First-principles data

## SnGe8Pb3 (space group Pmm2), 0.5 GPa
HSE06 results
N(E) within ~0.4 eV of EF: 0.114 states/eV per atom

## TiV2C2 (space group R-3m)
TPSS results
enthalpy of formation: -0.73 eV/atom

## Mg3PI3 (space group Pm)
HSE03 results
calculated Eg: 3.01 eV

## Hg4ZnSe2Te3 (space group R3m), -3% (11-20) biaxial strain
GAM results
average volume per atom: 34.1 Å3/atom

## BeCd4S4Se (space group R3m)
MACE-MPA-0 (machine-learned potential) results
remark: without LO-TO splitting
highest optical phonon frequency at Γ: 561 cm^-1

## Ag2HgGeSe4 (space group I-4)
r2SCAN results
calculated smallest direct gap: 0.239 eV

## ZnTaNO2 (space group I4/mcm)
HSE06 results
calculated Eg: 1.31 eV

## pyrite-type SiO2 (space group Pa-3), at 3 GPa
PET-OMAD-S (machine-learned potential) results
remark: without LO-TO splitting
highest optical phonon frequency at Γ: 814 cm^-1
lab value: SiO2 (P42/mnm) at ambient pressure: highest zone-centre phonon 966.2 cm⁻¹ (Raman)

## AlB2-type titanium diboride
PBEsol results
N(E) within ~0.4 eV of EF: 0.139 states/eV per atom
Drude ħω_p (ab-plane component): 3.694 eV
bulk resistivity × MFP, directional mean: 22.94 10⁻¹⁶ Ω m²
product of resistivity and electron mean free path in the ab plane: 21.07 10⁻¹⁶ Ω m²
ρλ product along [001]: 27.87 10⁻¹⁶ Ω m²

## Sr2OsGa (space group R3m)
r2SCAN+SOC results
average volume per atom: 33.3 Å3/atom

## rutile-type zirconia
HSE06 results
remark: without LO-TO splitting
highest optical phonon frequency at Γ: 787 cm^-1
lab value: ZrO2 (monoclinic, P21/c): highest zone-centre phonon 753 cm⁻¹ (powder, Raman spectroscopy)

## CsRbBr2F2 (space group I4mm), 2 GPa
optPBE-vdW results
average volume per atom: 27.4 Å3/atom

## TiSiO4 (space group Cmmm)
rigid-ion Morse (force field) results
shear modulus (VRH average): 128.8 GPa
E_VRH: 332.9 GPa
Hill-averaged Poisson ratio: 0.293
vL (polycrystal): 10.31 km/s
transverse acoustic velocity vT in polycrystalline form: 5.581 km/s
elastic-constant Debye temperature TD: 879.6 K

## Ca2Ga2O5 (space group Fmmm)
HSE06 results
average volume per atom: 12.2 Å3/atom

## Mg2Cd2Se2TeS (space group P1)
r2SCAN results
average nearest-neighbor distance around S (CN = 4): 2.527 Å

## Ga2AlP2As (space group P-3m1), 3 GPa
PBEsol results
lowest zone-center optical phonon frequency (negative if imaginary): 81.22 cm^-1